Calculations on Al2NP (No. 156) with PET-MAD-S 1.6 (machine-learned potential) yield a C44 of 61.67 GPa, a Poisson's ratio (Voigt–Reuss–Hill average) of 0.268, an empirical Vickers hardness estimate of 10.15 GPa, a polycrystalline longitudinal sound velocity of 8.772 km/s, a polycrystalline transverse sound velocity of 4.939 km/s and a Debye temperature (elastic) of 664.9 K.
Calculations on WMo3N4 (No. 187) with revPBE (remark: doubtful: it includes the strain energy of another functional's geometry) yield an E_form of -0.40 eV atom⁻¹.
Calculations on Si4Ge3C (No. 6) with PBEsol yield a DOS within ~0.2 eV of E_F of 0.149 states/eV per atom.
With r2SCAN, we obtain for TiPtAl2 (Fm-3m) (at 4.5 GPa) a DOS within ~0.2 eV of E_F of 0.439 states/eV per atom, an average Fermi velocity of 4.297 10⁵ m/s, a spin polarization near the Fermi level of 82.26 % and a largest single-site spin moment (m_max) of 1.501 Bohr magnetons.
Experimentally, unstrained InN (P63mc) has a volume of 15.39 Å³/atom (diffraction). Calculations on wurtzite InN (biaxially strained by +1.5% in the (0001) plane) with TPSS yield a cell volume per atom of 16.3 Å3/atom.
With PBEsol, we obtain for ScInN2 (R-3m) (-2% biaxial strain in the (0001) plane) a cell volume per atom of 11.5 Å3/atom.
When NaAg2 (Fd-3m) is measured, the Debye temperature is 233 K (polycrystal, calorimetric, low-temperature heat capacity). With MACE-MPA-0 (machine-learned potential), we obtain for NaAg2 (No. 227) a polycrystalline longitudinal sound velocity of 3.330 km/s, a polycrystalline transverse sound velocity of 1.824 km/s and a Debye temperature (elastic) of 216.1 K.
With PBEsol, we obtain for W2MoS9 (No. 65) (at p = 2 GPa) a cell volume per atom of 26.6 Å3/atom.